Simulation summary

crystal  symmetry  case  experiment  theory  remark  result
KLiLa2O4  Pmc21  -  -  r2SCAN+rVV10  -  magnetic moment 0.00 μ_B/atom
Pd3Br2Cl4  C2/m, No. 12  -  -  r2SCAN+rVV10  -  ρ 4.72 g/cm3; E_compound − E_competing phases 40 meV atom⁻¹; E_coh 2.96 eV atom⁻¹
zinc-blende MgTe  -  -  MgTe (phase not stated): cohesive energy = 571 kJ/mol (heats of formation); MgTe (wurtzite, P63mc): density = 3.85 g/cm³  DFT (r2SCAN)  -  ρ 3.73 g/cm3; E_compound − E_competing phases -525 meV atom⁻¹; E_coh 3.05 eV atom⁻¹
TiVMn3  P4/nmm, No. 129  -  -  DFT (PBE)  -  E_form -0.17 eV atom⁻¹
delafossite CuGaO2  R-3m, No. 166  -  -  hybrid DFT (HSE06)  -  magnetic moment 0.00 μ_B/atom
LiHfSe2  P63/mmc  -  -  DFT (r2SCAN)  -  V/N 19.8 Å³ per atom
NaSbS2  R-3m, No. 166  -  -  DFT (r2SCAN)  -  magnetic moment 0.00 μ_B/atom
Y2Te3  P-31m  -  -  DFT (PBE)  -  magnetic moment 0.00 μ_B/atom
CeNi4Hg  F-43m  -  -  DFT (r2SCAN)  -  V/N 14.4 Å³ per atom
Li2GeTeO6  R3, No. 146  -  -  r2SCAN+rVV10  -  E_form -1.75 eV atom⁻¹
Ca4CoO5  C2/m, No. 12  -  -  r2SCAN+U  the magnetic order is undecided  magnetic moment 0.30 μ_B/atom
CsLuHf2O6  Cmcm, No. 63  -  -  r2SCAN+rVV10  -  ρ 7.30 g/cm3; E_compound − E_competing phases 57 meV atom⁻¹; E_coh 7.08 eV atom⁻¹
Li2VN2  Ibam, No. 72  -  -  DFT (r2SCAN)  -  ρ 2.87 g/cm3; E_coh 4.43 eV atom⁻¹
CsMnBr3  P6_3/mmc, No. 194  -  volume = 32.76 Å³/atom (diffraction)  r2SCAN+U+rVV10  -  V/N 32.1 Å³ per atom
LaRu2Ga2  I4/mmm, No. 139  -  -  DFT (r2SCAN)  -  E_form -0.48 eV atom⁻¹
ZrNI  P-1, No. 2  -  -  DFT (PBE)  -  V/N 27.8 Å³ per atom
Li4CuAlSe4  P-1  -  -  r2SCAN+rVV10  -  E_form -1.14 eV atom⁻¹
Cs3SbSe3  P213  -  -  r2SCAN+rVV10  -  ρ 4.29 g/cm3; E_compound − E_competing phases -77 meV atom⁻¹; E_coh 3.05 eV atom⁻¹
LiMo2SbO8  C2, No. 5  -  -  a learned potential, which relaxed it where DFT didn't  -  volume of the structure optimised with an ML potential alone 16.17 Å³ per atom; ΔEf (MLIP-only relaxation) -1.917 eV atom⁻¹; distance to the convex hull for the structure optimised solely with a machine-learnt potential 83 meV atom⁻¹
BiSnBr2  P21/m  gap: HSE06, wavelength: 589, thickness: 500  -  an independent-particle absorption spectrum (r2SCAN+rVV10, shifted to HSE06's gap)  -  computed optical absorption edge minus bandgap 0.11 eV; polarization anisotropy of the absorption onset 0.37 eV; absorption coefficient at 589 nm 16.89 per μm; photovoltaic efficiency limit for an absorber thickness of 500 nm 20.3 %; RI at 589 nm 3.43; double refraction for 589 nm light 0.538
FeZrOF5  Pmc2_1, No. 26  -  -  DFT (PBE)  -  magnetic moment 0.00 μ_B/atom
antiperovskite Sr3SbN  Pm-3m, No. 221  -  -  DFT (PBE)  -  ρ 4.69 g/cm3; E_compound − E_competing phases -143 meV atom⁻¹; E_coh 3.49 eV atom⁻¹
K2MnP2O7  P1, No. 1  -  -  r2SCAN+U  -  maximum local magnetic moment 4.15 μ_B; μ0M 0.00 T; ferromagnetic stabilization energy relative to the lowest competing magnetic order -2 meV per magnetic atom
EuNi2Ru2B4  P4_2, No. 77  -  -  DFT (PBE)  -  E_form -0.41 eV atom⁻¹